Benchmark for C4H7N3O2S (P2/c)

### Volume
| source | value | notes |
|---|---|---|
| r2SCAN+rVV10 | 9.22 Å³/atom | calculated |
| expt. | 9.54 Å³/atom | 200 K, diffraction |